L10 FeNi | MACE-MPA-0 (machine-learned potential) | mean atomic volume 11 Å^3/atom [measured: volume = 11.49 Å³/atom (diffraction)]
Lu3 O7 Ta1 (space group C2221) | DFT (PBEsol) | mean atomic volume 13 Å^3/atom
Co2 Ni1 Si6 (space group Immm) | DFT (LDA) | mean atomic volume 12 Å^3/atom
CsCl-type IrGa (space group Pm-3m) | DFT (PBEsol) | mean atomic volume 14 Å^3/atom [measured: volume = 13.55 Å³/atom (diffraction)]
Si6 Ti2 W1 (space group C222) | PET-OMAD-S (machine-learned potential) | mean atomic volume 14 Å^3/atom
Al5 In1 N6 (space group C2/m) | DFT (r2SCAN) | mean atomic volume 9 Å^3/atom
InAl2N3 (space group Cm) | DFT (PBE) | mean atomic volume 12 Å^3/atom
Ga1 O3 Sc1 (space group R3c) | DFT (PBEsol) | mean atomic volume 11 Å^3/atom
Ge1 Hf1 O8 Si1 Sn1 (space group I-4m2) | MACE-MPA-0 (machine-learned potential) | mean atomic volume 11 Å^3/atom
Al2 Ga1 In2 P5 (space group R3m) | DFT (PBEsol) | mean atomic volume 22 Å^3/atom
Al2 Ga1 N4 Sc1 (space group P4mm) | DFT (PBE) | mean atomic volume 10 Å^3/atom
RbKLa2Te4 (space group C2/m) | DFT (PBE) | mean atomic volume 41 Å^3/atom
pyrite-type tin dioxide (space group Pa-3) | rigid-ion Morse (force field) | mean atomic volume 11 Å^3/atom [measured: SnO2 (P42/mnm): volume = 11.91 Å³/atom (diffraction)]
Ga5 In3 S4 Se2 Te2 (space group P3m1) | PBE+D3(BJ) | mean atomic volume 26 Å^3/atom
Cu2 Hf1 Sc1 (space group P4/mmm) | DFT (PBEsol) | mean atomic volume 16 Å^3/atom
ordered Si0.5Ge0.5 (space group C2/c) | PET-OMat-S (machine-learned potential) | mean atomic volume 22 Å^3/atom
Co3 Fe8 Mn4 Ni1 (space group I4mm) | SevenNet-l3i5 (machine-learned potential) (remark: doubtful: it relaxed to a cell whose proportions differ from the given one's by over 8%) | mean atomic volume 11 Å^3/atom
Sn3SiGe2O12 (space group P2) | rigid-ion Morse (force field) (remark: doubtful: it relaxed to a cell whose proportions differ from the given one's by over 8%) | mean atomic volume 18 Å^3/atom
Cu1 K1 Mn1 S2 (space group I-4m2) | DFT (PBEsol) | mean atomic volume 20 Å^3/atom
ZB gallium arsenide | GFN1-xTB (tight binding) | mean atomic volume 24 Å^3/atom [measured: volume = 22.59 Å³/atom (diffraction)]
Ge2 O6 Sn1 (space group C2) | DFT (r2SCAN) | mean atomic volume 15 Å^3/atom
Cd3SeTe2 (space group I-4m2) | SevenNet-0 (machine-learned potential) | mean atomic volume 34 Å^3/atom
antimony selenide (Sb2Se3) (space group Pnma) | PBE+D3(BJ) | mean atomic volume 26 Å^3/atom [measured: volume = 26.92 Å³/atom (diffraction)]
CSi3 (space group P-4m2) | DFT (r2SCAN) | mean atomic volume 15 Å^3/atom
Li3AlGa2O6 (space group C2/m) | MACE-MPA-0 (machine-learned potential) | mean atomic volume 9 Å^3/atom
2H-niobium disulfide | PBE+D3(BJ) | mean atomic volume 19 Å^3/atom
La1 Sc1 Te3 (space group P3m1) | PBE+D3(BJ) | mean atomic volume 38 Å^3/atom
barium-I | PET-MAD-S 1.6 (machine-learned potential) | mean atomic volume 63 Å^3/atom [measured: volume = 62.50 Å³/atom (5 K, diffraction)]
ordered W0.25Mo0.75Se2 (space group Pmm2) | GFN1-xTB (tight binding) (remark: doubtful: it relaxed to a cell whose proportions differ from the given one's by over 8%) | mean atomic volume 20 Å^3/atom
fcc silver | LAK | mean atomic volume 19 Å^3/atom [measured: volume = 17.05 Å³/atom (293 K, diffraction)]
Rh2 Ru5 (space group C2/m) | DFT (r2SCAN) | mean atomic volume 14 Å^3/atom
Hf3 N4 Nb1 (space group C2/m) | DFT (PBEsol) | mean atomic volume 11 Å^3/atom